Calculated properties

DFT-PBEsol run on Fe3Co2Pd [P4/mmm], Pt substituting for Fe (site 3 of 3), 16.7% Pt finished: unit-cell parameter a = 2.715 angstrom, c-axis length = 19.60 angstrom, average distance from the impurity site to the 14 nearest atoms = 2.735 angstrom, change in average atomic volume = 2.701 %
DFT (r2SCAN) run on K3CuC4N4 [R3c], B substituting for C (2-fold site), substitution level 1/8 finished: unit-cell parameter a = 9.957 angstrom, c-axis length = 16.48 angstrom, mean distance between the dopant and the closest atom = 1.278 angstrom, change in average atomic volume = 3.079 %
hybrid DFT (HSE06) run on wolframite-type InNbO4 finished: unit-cell parameter a = 4.843 angstrom, b = 5.791 angstrom, c-axis length = 5.140 angstrom, angle between the a and c axes of the conventional cell = 91.11 °; vs measured: a = 4.843, b = 5.771, c = 5.149 Å (powder X-ray diffraction at ambient conditions, on the paper's own axes)
DFT (r2SCAN) run on Y2NiPd7P4 [C2], intermediate pair finished: unit-cell parameter a = 9.254 angstrom, b = 13.01 angstrom, c-axis length = 8.074 angstrom, closest separation of the Ni atom pair = 4.037 angstrom
DFT (r2SCAN) run on w-BN [P63mc], Sb substituting for B, 1 in 24 finished: unit-cell parameter a = 2.604 angstrom, c-axis length = 4.305 angstrom, average distance from the impurity site to the 4 nearest atoms = 2.039 angstrom, change in average atomic volume = 6.862 %
r²SCAN+D3(BJ) run on trigonal Se, Ag on a lattice site, 5.56% Ag doping finished: unit-cell parameter a = 4.229 angstrom, c-axis length = 5.006 angstrom, average distance from the impurity site to the 2 nearest atoms = 2.609 angstrom, change in average atomic volume = -4.003 %
DFT (r2SCAN) run on LaSnSe [P4/nmm] finished: unit-cell parameter a = 4.222 angstrom, c-axis length = 9.643 angstrom, D_calc = 6.503 g/cm^3, mean NN distance = 3.037 angstrom, smallest interatomic separation = 2.985 angstrom
DFT (r2SCAN) run on Mn13Si3 [Pm-3m] (remark: doubtful) finished: unit-cell parameter a = 5.713 angstrom
DFT (r2SCAN) run on SnSi3C2Ge2 [P3m1] finished: unit-cell parameter a = 3.611 angstrom, c-axis length = 12.05 angstrom, D_calc = 4.544 g/cm^3, mean NN distance = 2.148 angstrom, smallest interatomic separation = 1.893 angstrom
DFT (r2SCAN) run on PbSe2 [I4/mcm], Sb substituting for Se, substitution level 1/16 finished: unit-cell parameter a = 6.482 angstrom, c-axis length = 7.899 angstrom, mean distance between the dopant and the closest atom = 2.569 angstrom, change in average atomic volume = 1.364 %
DFT (r2SCAN) run on NbW2Mo3 [Cmmm] finished: unit-cell parameter a = 4.502 angstrom, b = 9.554 angstrom, c-axis length = 4.481 angstrom
DFT (r2SCAN) run on CdHg2Zn2S5 [R3m], Bi substituting for Cd, 1 in 4 finished: unit-cell parameter a = 4.006 angstrom, c-axis length = 50.95 angstrom, average distance from the impurity site to the 4 nearest atoms = 2.688 angstrom, change in average atomic volume = 1.756 %
DFT (r2SCAN) run on half-Heusler TiPtGe, Ta substituting for Ge, substitution level 1/8 finished: unit-cell parameter a = 5.990 angstrom, average distance from the impurity site to the 4 nearest atoms = 2.554 angstrom, change in average atomic volume = 2.194 %
DFT (r2SCAN) run on Sc6S5 [C2/m] finished: unit-cell parameter a = 6.310 angstrom, b = 10.92 angstrom, c-axis length = 6.320 angstrom, D_calc = 3.479 g/cm^3, mean NN distance = 2.541 angstrom, angle between the a and c axes of the conventional cell = 109.5 °
DFT (r2SCAN) run on Mg2InN [R-3m] finished: unit-cell parameter a = 3.219 angstrom, c-axis length = 22.66 angstrom, D_calc = 4.347 g/cm^3, mean NN distance = 2.396 angstrom, smallest interatomic separation = 2.122 angstrom
DFT-PBEsol run on Fe5Co2 [R-3m] finished: unit-cell parameter a = 3.965 angstrom, c-axis length = 16.99 angstrom, D_calc = 8.550 g/cm^3, mean NN distance = 2.420 angstrom, smallest interatomic separation = 2.417 angstrom
r²SCAN+rVV10 run on InSiTe3 [P-31m], Nb substituting for In, substitution level 1/6 finished: unit-cell parameter a = 7.095 angstrom, c-axis length = 7.093 angstrom, average distance from the impurity site to the 6 nearest atoms = 2.839 angstrom, change in average atomic volume = -1.503 %
hybrid DFT (HSE06) run on monoclinic Ga2S3, Na substituting for Ga (site 1 of 2), 4.17% Na doping finished: unit-cell parameter a = 11.51 angstrom, b = 6.455 angstrom, c-axis length = 7.063 angstrom, average distance from the impurity site to the 4 nearest atoms = 2.667 angstrom, change in average atomic volume = 1.042 %
DFT (r2SCAN) run on Pd14ZnAl [P4/mmm] finished: unit-cell parameter a = 5.525 angstrom, c-axis length = 7.735 angstrom
hybrid DFT (HSE06) run on K3YCl6 [R-3], O substituting for Cl, 1 in 24 finished: unit-cell parameter a = 7.798 angstrom, c-axis length = 18.79 angstrom, mean distance between the dopant and the closest atom = 2.200 angstrom, change in average atomic volume = -1.190 %
r²SCAN+D3(BJ) run on SnPtS3Te [Cm], P substituting for Te (site 1 of 2), substitution level 1/4 finished: unit-cell parameter a = 24.92 angstrom, b = 3.615 angstrom, c-axis length = 6.386 angstrom, average distance from the impurity site to the 3 nearest atoms = 2.402 angstrom, change in average atomic volume = -2.349 %
DFT (r2SCAN) run on RuRh2 [I4/mmm] finished: unit-cell parameter a = 2.681 angstrom, c-axis length = 11.39 angstrom
DFT (r2SCAN) run on A15 Mo3Al, Sn substituting for Al, substitution level 1/8 finished: unit-cell parameter a = 4.966 angstrom, average distance from the impurity site to the 12 nearest atoms = 2.825 angstrom, change in average atomic volume = 1.245 %
DFT (r2SCAN) run on Au2GaSn2 [Cmc2_1], In substituting for Ga, substitution level 1/6 finished: unit-cell parameter a = 4.325 angstrom, b = 13.10 angstrom, c-axis length = 8.606 angstrom, average distance from the impurity site to the 5 nearest atoms = 2.788 angstrom, change in average atomic volume = 1.336 %
DFT-PBEsol run on double perovskite MgLa2TiO6, Eu substituting for La, substitution level 1/8 finished: unit-cell parameter a = 5.507 angstrom, b = 5.575 angstrom, c-axis length = 9.552 angstrom, average distance from the impurity site to the 8 nearest atoms = 2.521 angstrom, change in average atomic volume = -0.460 %
DFT (r2SCAN) run on ordered Zr0.5Ti0.5O2 [P2/c] finished: unit-cell parameter a = 4.908 angstrom, b = 5.186 angstrom, c-axis length = 5.054 angstrom
DFT (r2SCAN) run on MoAs [P3m1], Bi substituting for As, substitution level 1/18 finished: unit-cell parameter a = 3.369 angstrom, c-axis length = 3.347 angstrom, average distance from the impurity site to the 6 nearest atoms = 2.699 angstrom, change in average atomic volume = 1.868 %
hybrid DFT (HSE06) run on Bi2Al4O9 [Pbam], Co substituting for Al (6-fold site), substitution level 1/8 finished: unit-cell parameter a = 7.729 angstrom, b = 8.098 angstrom, c-axis length = 5.701 angstrom, average distance from the impurity site to the 6 nearest atoms = 1.917 angstrom, change in average atomic volume = -0.345 %
hybrid DFT (HSE06) run on BeHgS2 [R3m] finished: unit-cell parameter a = 3.759 angstrom, c-axis length = 19.22 angstrom, D_calc = 5.798 g/cm^3, mean NN distance = 2.202 angstrom, smallest interatomic separation = 2.041 angstrom
DFT (r2SCAN) run on MgCd2ZnTe4 [R3m] finished: unit-cell parameter a = 9.076 angstrom, c-axis length = 44.65 angstrom
r²SCAN+D3(BJ) run on Sn2PtS6 [C2/m] finished: unit-cell parameter a = 13.12 angstrom, b = 3.623 angstrom, c-axis length = 8.420 angstrom, D_calc = 5.338 g/cm^3, mean NN distance = 2.463 angstrom, angle between the a and c axes of the conventional cell = 103.7 °
DFT (r2SCAN) run on MnFeSi4 [P4/mmm], Ga substituting for Si (next to 4 Mn and 1 Si), 1 in 36 finished: unit-cell parameter a = 2.713 angstrom, c-axis length = 10.26 angstrom, average distance from the impurity site to the 5 nearest atoms = 2.458 angstrom, change in average atomic volume = 0.482 %